Computed values

PET-OMat-S (machine-learned potential) gives Ga4In4P5As3 in Pmm2, orthorhombic a formation enthalpy of -0.28 eV atom⁻¹.
r2SCAN+D4 gives C8H8N18O8 in P-1, triclinic (+1% biaxial strain in the (001) plane) a computed minimum direct band gap of 1.914 eV.
PET-OMAD-S (machine-learned potential) gives ordered W0.75Mo0.25O3 in Cm, monoclinic a min. optical phonon freq. at Γ (imag. as negative) of -54.71 cm⁻¹.
GGA-PBEsol predicts that Fe5Co3PtNi in P4mm, tetragonal has a magnetization M of 1.95 μB per atom.
r²SCAN predicts that Mg3Mn3Se2Te4 in P3m1, trigonal has a magnetization M of 1.25 μB per atom.
HSE predicts that Pr2Zr2O5S2 in I4/mmm, tetragonal (at 2.5 GPa) has a largest local spin magnetic moment μ_spin of 1.902 μB.
v2-sregTM gives CoNi2Sn in P4/mmm a density of states within about 0.2 eV of the Fermi energy of 0.495 states/eV per atom, a mean Fermi speed of 2.440 10⁵ m/s, a spin polarisation in the vicinity of the Fermi level of -50.97 % and a largest local spin magnetic moment μ_spin of 0.873 μB.
PET-OMat-S+D3(BJ) (machine-learned potential) gives C16H8F4I2N2O2 in P-1, triclinic (remark: doubtful: it relaxed to a cell whose proportions differ from the given one's by over 8%) a volume per atom of 12.5 Å3/atom. Experimentally, C16H8F4I2N2O2 (P-1) has a volume of 12.67 Å³/atom (90 K, diffraction).
r2SCAN0 gives chalcopyrite copper aluminum diselenide (-0.5% uniaxial strain along [001]) (remark: doubtful: the differences between the cells may be largely numerical noise or rounding) a computed band gap of 3.27 eV. As measured, unstrained CuAlSe2 (I-42d) has a band gap of 2.67 eV (direct).
MACE-MPA-0 (machine-learned potential) gives Zn4SeTe2S in Cm, monoclinic (+0.8% uniaxial strain along [001]) a strain energy of 0.294 meV/atom and a stress along the uniaxial loading direction (positive for tension) of 0.469 GPa.
LDA gives MnCo3Al2 in P-3m1 a density of states within about 0.4 eV of the Fermi energy of 0.670 states/eV per atom, a spin polarisation in the vicinity of the Fermi level of 54.35 % and a largest local spin magnetic moment μ_spin of 2.563 μB.
PBEsol+SOC gives V5MnFe4 in P4/mmm (-1.5% biaxial strain in the (001) plane) a density of states within about 0.2 eV of the Fermi energy of 1.160 states/eV per atom, a largest local spin magnetic moment μ_spin of 0.896 μB and a largest absolute orbital contribution to an atom's magnetic moment of 0.014 μB.
r2SCAN+D4 gives C10H12P2O4 in P-1, triclinic (remark: doubtful: it includes the strain energy of another functional's geometry) a formation enthalpy of -0.28 eV atom⁻¹.
LDA gives Sb2AsTe in C2/m, monoclinic a density of states within about 0.4 eV of the Fermi energy of 0.550 states/eV per atom.
r²SCAN gives AgGe in P6/mmm, hexagonal (remark: doubtful) a density of states within about 0.2 eV of the Fermi energy of 0.453 states/eV per atom.
GGA-PBEsol predicts that ordered SrMg0.5Hg1.5 in Cm, monoclinic has a formation enthalpy of -0.49 eV atom⁻¹.